Calculated properties

PET-OMat-S (machine-learned potential) gives hcp Fe (-1.5% (11-20) biaxial strain) (remark: without LO-TO splitting) a maximum zone-center phonon frequency (no LO-TO splitting) of 330 cm^-1.
r2SCAN meta-GGA gives InGaAsSb (space group Pmm2) (remark: without LO-TO splitting) a maximum zone-center phonon frequency (no LO-TO splitting) of 238 cm^-1.
DFT (PBEsol) gives hexagonal MgScGa (space group P63/mmc, hexagonal) (remark: without LO-TO splitting) a maximum zone-center phonon frequency (no LO-TO splitting) of 340 cm^-1.
rVV10 gives rhombohedral HfS2 (space group R-3m, rhombohedral) (remark: without LO-TO splitting) a maximum zone-center phonon frequency (no LO-TO splitting) of 321 cm^-1. In experiments on HfS2 (1T, P-3m1), the highest zone-centre phonon is 337.4 cm⁻¹ (single crystal, 300 K, Raman scattering).
r2SCAN meta-GGA predicts that rhombohedral CaCuAl4Ge2 (space group R-3m, rhombohedral) (remark: without LO-TO splitting) has a maximum zone-center phonon frequency (no LO-TO splitting) of 316 cm^-1.
DFT (PBEsol) gives La2O2Se (space group I4/mmm) (+0.5% biaxial strain in the (001) plane) (remark: without LO-TO splitting) a maximum zone-center phonon frequency (no LO-TO splitting) of 444 cm^-1.
r2SCAN meta-GGA gives rhombohedral PbGeSi3 (space group R3m, rhombohedral) (remark: without LO-TO splitting) a maximum zone-center phonon frequency (no LO-TO splitting) of 466 cm^-1.
DFT (PBEsol) gives rhombohedral LaPdAuZn (space group R3m, rhombohedral) (remark: without LO-TO splitting) a maximum zone-center phonon frequency (no LO-TO splitting) of 186 cm^-1.
DFT (PBEsol) gives K2PbSe2O8 (space group R-3m) (-2.4% biaxial strain in the (11-20) plane) (remark: without LO-TO splitting) a maximum zone-center phonon frequency (no LO-TO splitting) of 884 cm^-1.
HSE03 gives Ni2In-type MnCoGe (+3% strain applied along the [11-20] axis) (remark: without LO-TO splitting) a maximum zone-center phonon frequency (no LO-TO splitting) of 269 cm^-1.
DFT (PBEsol) gives tetragonal SrYNO (space group P4/mmm, tetragonal) (remark: without LO-TO splitting) a maximum zone-center phonon frequency (no LO-TO splitting) of 421 cm^-1.
DFT-LDA predicts that AlB2-type MgB2 (+1.5% strain applied along the [11-20] axis) (remark: without LO-TO splitting) has a maximum zone-center phonon frequency (no LO-TO splitting) of 706 cm^-1.
r2SCAN meta-GGA gives tetragonal KCoO2 (space group P4/nmm, tetragonal) (remark: not the ground state; without LO-TO splitting) a maximum zone-center phonon frequency (no LO-TO splitting) of 780 cm^-1.
DFT (PBEsol) predicts that tetragonal CaIrSn (space group P4/nmm, tetragonal) (+3% (001) biaxial strain) (remark: without LO-TO splitting) has a maximum zone-center phonon frequency (no LO-TO splitting) of 208 cm^-1.
PET-OMat-S (machine-learned potential) gives trigonal AlAsO4 (space group P3121, trigonal) (-0.75% (0001) biaxial strain) (remark: without LO-TO splitting) a maximum zone-center phonon frequency (no LO-TO splitting) of 988 cm^-1.
DFT (PBEsol) gives orthorhombic Be2PdO4 (space group Cmmm, orthorhombic) (remark: without LO-TO splitting) a maximum zone-center phonon frequency (no LO-TO splitting) of 732 cm^-1.